Computed values

Calculations on K2S (Fm-3m) with SCAN yield a formation energy from the elements of -1.3 eV atom⁻¹. When it is measured, the formation enthalpy is -376 kJ/mol (298 K).
With vdW-DF2, we obtain for A15 Mo3Al (Pm-3n, #223) a formation energy from the elements of -0.2 eV atom⁻¹.
Calculations on α-NbO2 with HSE06+D3 yield a formation energy from the elements of -2.6 eV atom⁻¹. Experimentally, NbO2 (I41/a) has a formation enthalpy of -2.761 eV/atom (298 K).
Calculations on monoclinic Nd2Ti2O7 (P2_1, #4) with r²SCANh yield a formation energy from the elements of -3.6 eV atom⁻¹.
With PBE0, we obtain for NH6AsO4 (I-42d) a formation energy from the elements of -0.9 eV atom⁻¹. In experiments on it, the formation enthalpy is -1059.8 kJ/mol (single crystal, 298.15 K).
Calculations on InSb2Se4Br (C2/m) with HSE06 yield a formation energy from the elements of -0.5 eV atom⁻¹.
With vdW-DF-cx, we obtain for Hf2InC MAX phase (P6_3/mmc, #194) a formation energy from the elements of -0.8 eV atom⁻¹.
Calculations on FeAl2O4 (Fd-3m, #227) with HSEsol yield a formation energy from the elements of -2.8 eV atom⁻¹. In the lab, FeAl2O4 (Fd-3m) shows a formation enthalpy of -1966.5 kJ/mol, or -2.9116 eV/atom.
With BEEF-vdW, with its ensemble's spread, we obtain for CoBr2 (P-3m1, #164) a formation energy from the elements of -0.4 eV atom⁻¹. When it is measured, the formation enthalpy is -220.9 kJ/mol (C6, 298 K).
Calculations on Rh2Si (Pnma) with r2SCAN yield a formation energy from the elements of -0.7 eV atom⁻¹.
With PBEsol, we obtain for Lu5Si3 (P6_3/mcm, #193) a formation energy from the elements of -0.7 eV atom⁻¹.
Calculations on cubic SrTiO3 with revPBE yield a formation energy from the elements of -3.0 eV atom⁻¹. Experiment gives it a formation enthalpy of -397 kcal/mol (perovskite, 298 K).
With revTPSS, we obtain for tongbaite (Cr3C2) a formation energy from the elements of -0.2 eV atom⁻¹. Experimentally, it has a formation enthalpy of -88.8 kJ/mol (orthorhombic, 298 K).
With LDA, we obtain for CeRh3 (Pm-3m, #221) a formation energy from the elements of -0.6 eV atom⁻¹.
Calculations on 3R-CuCrO2 with optB86b-vdW yield a formation energy from the elements of -1.6 eV atom⁻¹. Experimentally, CuCrO2 (R-3m) has a formation enthalpy of -670.8 kJ/mol (delafossite 3R, powder, 298 K, third-law analysis of literature emf data with measured heat capacity).
With PET-MAD (a learned potential that was trained on r²SCAN), at its own relaxed structure and not DFT's, we obtain for B2 LuPd a formation energy from the elements of -0.9 eV atom⁻¹.
Calculations on CeB6 (Pm-3m) with AM05 yield a formation energy from the elements of -0.5 eV atom⁻¹. In the lab, CeB6 (Pm-3m) shows a formation enthalpy of -81 kcal/mol (298 K).
Calculations on K2AgIn3Se6 (C2/c, #15) with r²SCAN+D4 yield a formation energy from the elements of -0.9 eV atom⁻¹.
Calculations on double perovskite Ba2EuSbO6 with HSE06+D3 yield a formation energy from the elements of -2.7 eV atom⁻¹.
With revPBE, we obtain for Ba6BiB3S12 (P2_1/c, #14) (remark: it relaxed far from the starting structure) a formation energy from the elements of -1.4 eV atom⁻¹.
Calculations on spinel CdCr2Se4 (Fd-3m) with AM05 yield a formation energy from the elements of -0.5 eV atom⁻¹.
Calculations on BaTe4O9 (C2/c) with HSEsol yield a formation energy from the elements of -1.4 eV atom⁻¹.
With r2SCAN, we obtain for YMnO3 (P6_3cm, #185) a formation energy from the elements of -3.0 eV atom⁻¹.
Calculations on CsCdInTe3 (C2/c, #15) with rVV10 yield a formation energy from the elements of -0.6 eV atom⁻¹.